Calculated properties

Cd2HgSTe2 (I-4m2) by PET-OMAD-S+D3(BJ) (machine-learned potential) -> mean atomic volume 29.8 Å³/atom
Pb₂MgSnTe₄ (P4mm) by vdW-DF3-opt2 -> mean atomic volume 32.1 Å³/atom
Zr₈TaW (P-1) by r2SCAN -> mean atomic volume 21.9 Å³/atom
Mn₃PtP (P-4m2) by SevenNet-0 (machine-learned potential) (remark: doubtful: it relaxed to a cell whose proportions differ from the given one's by over 8%) -> mean atomic volume 15.4 Å³/atom
SbOBr (antimony oxybromide) (P4/nmm) by r2SCAN -> mean atomic volume 20.8 Å³/atom
NaAsS2 (Cc) by PBEsol -> mean atomic volume 22.7 Å³/atom; vs experimental value: NaAsS2 (P21/c): volume 23.00 Å³/atom (diffraction)
SnSi₂Ge₂ (Cm), pressure: 1.5 GPa by PBEsol -> mean atomic volume 23.2 Å³/atom
ilmenite TiNiO₃ by HSE06 (remark: not the ground state) -> mean atomic volume 10.0 Å³/atom; vs experimental value: volume 10.11 Å³/atom (diffraction)
PtRh₃ (Cmmm) by r2SCAN+D3(BJ)-ATM+SOC -> mean atomic volume 14.0 Å³/atom
MgTlO₆Cl (P312) by PBEsol -> mean atomic volume 10.9 Å³/atom
PrCu2B2 (Fmmm) by PET-OMat-S (machine-learned potential) -> mean atomic volume 13.0 Å³/atom
HgZn₄SeTe₄ (Cm), ε_biax = +0.75% in the (001) plane by Stillinger-Weber (force field) -> mean atomic volume 28.3 Å³/atom
Hf₄Ge₄Se₃S (I4mm) by HISS -> mean atomic volume 18.2 Å³/atom
SiGe₃ (R3m), ε_biax = -3% in the (0001) plane by HSE06 -> mean atomic volume 21.1 Å³/atom
AlAs (aluminum arsenide) (P4₂/mnm) by LDA -> mean atomic volume 23.5 Å³/atom; vs experimental value: AlAs (F-43m): volume 22.67 Å³/atom (diffraction)
FrAu₃S₂ (P-3m1) by PET-MAD-S 1.6 (machine-learned potential) -> mean atomic volume 30.9 Å³/atom